{"compound": "tetragonal MgNbC2", "space_group": "P4/mmm", "method": "MACE-MPA-0 (machine-learned potential)", "V/N [Å³/atom]": 11.4}
{"compound": "GeSi3", "space_group": "P3m1", "system": "+3% biaxial strain in the (0001) plane", "method": "GFN1-xTB (tight binding)", "V/N [Å³/atom]": 23.6}
{"compound": "tetragonal Bi2NiAlO6", "space_group": "P4/mmm", "method": "SevenNet-l3i5 (machine-learned potential)", "V/N [Å³/atom]": 11.0}
{"compound": "monoclinic Sr2SeSO2", "space_group": "Pm", "method": "DFT (PBEsol)", "remark": "doubtful: the cells may differ in a second way, such as a distortion that only some of them made, so their differences needn't come from the stated change", "V/N [Å³/atom]": 20.8}
{"compound": "K4AgAuP2", "space_group": "Cm", "method": "PET-MAD-S 1.6 (machine-learned potential)", "V/N [Å³/atom]": 27.8}
{"compound": "rutile-type SiO2", "system": "pressure: 2.5 GPa", "method": "rigid-ion Morse (force field)", "V/N [Å³/atom]": 8.3, "lab value": "SiO2 (P42/mnm) at ambient pressure: volume 7.75 Å³/atom (diffraction)"}
{"compound": "tetragonal ordered SrTi0.5Zr0.5O3", "space_group": "P4/mmm", "system": "pressure: 4.5 GPa", "method": "DFT (PBEsol)", "V/N [Å³/atom]": 12.7}
{"compound": "orthorhombic Ga4N3Sb", "space_group": "Amm2", "method": "GFN1-xTB (tight binding)", "V/N [Å³/atom]": 16.6}
{"compound": "In3PAs2", "space_group": "P3m1", "method": "PET-MAD-S 1.6+D3(BJ) (machine-learned potential)", "V/N [Å³/atom]": 27.1}
{"compound": "Pb2TeS", "space_group": "P4/mmm", "system": "at 1 GPa", "method": "DFT (PBE)", "V/N [Å³/atom]": 31.1}
{"compound": "monoclinic NiCu2Al", "space_group": "P2/m", "system": "under biaxial strain of +2.4% in the (010) plane", "method": "DFT (PBEsol)", "V/N [Å³/atom]": 12.0}
{"compound": "tetragonal BaCaOSe", "space_group": "P4/mmm", "method": "CHGNet 0.3.0 (machine-learned potential)", "V/N [Å³/atom]": 25.4}